At the RPBE+D3 level, InGaNSb (P3m1) shows a density of states N(E) averaged over approximately EF ± 0.2 eV of 0.207 states/eV per atom and a Fermi-surface average of vF of 4.395 10⁵ m/s. At the WC level, the (100) PtNiGe₂ surface (Pmn2₁) (5.4 Å thick film) (remark: doubtful: it includes the strain energy of another functional's geometry) shows a surface formation energy of 1.49 J/m^2. According to LDA, ordered Ga₀.₅Al₀.₅P₀.₇₅Sb₀.₂₅ (R3m) has a computed highest occupied to lowest unoccupied eigenvalue gap of 0.000 eV. At the HSE06@PBE level, ordered In₀.₇₅Ga₀.₂₅P (Cm) shows a computed Eg^dir of 1.312 eV. Measurements on In0.75Ga0.25P (P63mc) find a band gap of 1.6 eV (nanostructure, 10 K, photoluminescence assigned to band-to-band emission).